{"compound": "trigonal HfSi2C3", "space_group": "#156", "system": "B_Si center (site 3 of 4), 1/16 substitution", "method": "PET-OMat-S (machine-learned potential)", "substitution energy [eV]": 2.75}
{"compound": "tetragonal Ag2PtY", "space_group": "#139", "method": "N12", "DOS within ~0.2 eV of E_F [states/eV per atom]": 0.317, "mean Fermi velocity ⟨v_F⟩ [10⁵ m/s]": 6.289}
{"compound": "Ta4Nb3V", "space_group": "P4/mmm", "method": "v2-sregTM", "DOS within ~0.4 eV of E_F [states/eV per atom]": 1.431}
{"compound": "orthorhombic Zn5Rh5Sr2", "space_group": "#47", "method": "r2SCAN", "lattice constant a [angstrom]": 4.016, "lattice constant b [angstrom]": 5.588, "length of lattice vector c [angstrom]": 9.290}
{"compound": "tetragonal Pd2BaP4", "space_group": "#139", "system": "S_P center, 1/16 substitution", "method": "PBEsol", "DOS within ~0.4 eV of E_F [states/eV per atom]": 0.276}
{"compound": "orthorhombic HgZn2MgSTe3", "space_group": "#38", "method": "r2SCAN", "longitudinal sound velocity v_l (polycrystalline) [km s⁻¹]": 3.612, "polycrystalline transverse sound velocity [km s⁻¹]": 1.845, "θ_D^el [K]": 200.4}
{"compound": "TiRuTaVO8", "space_group": "Imm2", "method": "PBEsol", "formation enthalpy [eV/atom]": -2.37}
{"compound": "orthorhombic Sn2PbS2Se", "space_group": "#36", "system": "(100) face, film thickness 11.3 Å", "method": "r2SCAN", "remark": "doubtful: it includes the strain energy of another functional's geometry", "γ_surf [J m-2]": 0.06}
{"compound": "monoclinic Ta2Se3", "space_group": "#11", "system": "(010) face, film thickness 5.0 Å", "method": "PBEsol", "CBM depth below vacuum [eV]": 4.30}
{"compound": "TiVW4N6", "space_group": "Pm", "system": "O substituting for N (site 4 of 6), 1 in 12", "method": "LDA", "DOS within ~0.4 eV of E_F [states/eV per atom]": 0.476}
{"compound": "hexagonal In3PdIrTi3", "space_group": "#174", "system": "Zr_Ti center, 1/9 substitution", "method": "vdW-DF2", "remark": "doubtful: it includes the strain energy of another functional's geometry", "substitution energy [eV]": -0.31}
{"compound": "CuZnBi", "space_group": "Cmcm", "method": "r2SCAN+D3(BJ)", "atomic volume [Å³ per atom]": 19.8}
{"compound": "CoC4N2H4Cl2", "system": "sheet", "method": "r2SCAN+rVV10", "remark": "doubtful: the cell isn't fully relaxed", "maximum site-projected spin moment [μ_B]": 2.595}
{"compound": "Ca2Cr3O8", "space_group": "C2/m", "method": "HSE06", "maximum site-projected spin moment [μ_B]": 1.832}
{"compound": "hexagonal tungsten monocarbide", "system": "Nb_W center, 1/18 substitution", "method": "AM05", "remark": "doubtful: it includes the strain energy of another functional's geometry", "substitution energy [eV]": 0.31}
{"compound": "Pb2Ta15O32", "space_group": "R-3", "method": "r2SCAN", "formation enthalpy [eV/atom]": -2.80}
{"compound": "triclinic Ag3Br2Cl2", "space_group": "#2", "system": "(100) face, film thickness 7.8 Å", "method": "HSE06", "theoretical direct gap E_g,dir [eV]": 0.544}
{"compound": "SrRh2B2N", "space_group": "I4/mmm", "system": "K substituting for Sr, 1 in 5", "method": "r2SCAN", "substitution energy [eV]": 2.51}
{"compound": "Ag2B2SSe3", "space_group": "C2", "method": "PET-MAD-S 1.6 (machine-learned potential)", "G_Hill [GPa]": 25.43, "Young's modulus (Voigt–Reuss–Hill average) [GPa]": 68.39, "polycrystalline Poisson's ratio ν (Hill average)": 0.344, "longitudinal sound velocity v_l (polycrystalline) [km s⁻¹]": 4.317, "polycrystalline transverse sound velocity [km s⁻¹]": 2.103, "θ_D^el [K]": 267.0}
{"compound": "Y2CSe", "space_group": "P63/mmc", "system": "N substituting for C, 1 in 8", "method": "WC", "theoretical electronic gap between occupied and empty levels [eV]": 0.000}
{"compound": "monoclinic CoV10", "space_group": "#12", "system": "(110) face, film thickness 7.7 Å", "method": "LDA", "DOS within ~0.2 eV of E_F [states/eV per atom]": 1.328}
{"compound": "tetragonal CuFeHf2", "space_group": "#123", "system": "(110) face, film thickness 8.8 Å", "method": "HSE06", "DOS within ~0.2 eV of E_F [states/eV per atom]": 0.492, "spin polarization near the Fermi level [%]": -10.43, "maximum site-projected spin moment [μ_B]": 1.994}
{"compound": "Nb3Ag2", "space_group": "I4/mmm", "system": "(110) surface, 9.5 Å film", "method": "vdW-DF3-opt1", "work function [eV]": 4.67}
{"compound": "orthorhombic GaIn4P3As2", "space_group": "#44", "system": "(100) face, film thickness 4.1 Å", "method": "PBEsol", "CBM depth below vacuum [eV]": 3.72}
{"compound": "rutile hafnium(IV) oxide", "system": "(001) face, film thickness 6.4 Å", "method": "MACE-MPA-0+D3(BJ) (machine-learned potential)", "γ_surf [J m-2]": 1.83}
{"compound": "orthorhombic CrLaS3", "space_group": "#62", "method": "PBEsol", "maximum site-projected spin moment [μ_B]": 2.722}
{"compound": "TaTi2Si3", "space_group": "P2/m", "system": "neutral Ta vacancy, 36-atom cell", "method": "SG4", "DOS within ~0.4 eV of E_F [states/eV per atom]": 0.620}
{"compound": "orthorhombic Sc8AsPBi6", "space_group": "#71", "method": "PBEsol", "theoretical band gap [eV]": 0.00}
{"compound": "Mg14InGa", "space_group": "P4/mmm", "system": "neutral N interstitial, 64-atom cell", "method": "HISS", "remark": "doubtful", "DOS within ~0.4 eV of E_F [states/eV per atom]": 0.308}
{"compound": "orthorhombic AlNaP2S6", "space_group": "#43", "system": "v_S^× center (site 2 of 3), 40 atoms per supercell, pure elements as reference", "method": "TM", "remark": "doubtful: it includes the strain energy of another functional's geometry", "defect formation enthalpy ΔH_f [eV]": 1.67}
{"compound": "ZrBi", "space_group": "P213", "method": "PBEsol", "atomic volume [Å³ per atom]": 23.8, "experiment": "ZrBi (Cmcm): volume = 24.80 Å³/atom (293 K, diffraction)"}
{"compound": "triclinic NbTa2B4", "space_group": "#1", "method": "r2SCAN", "avg. distance from Nb to its 7 NNs [angstrom]": 2.426}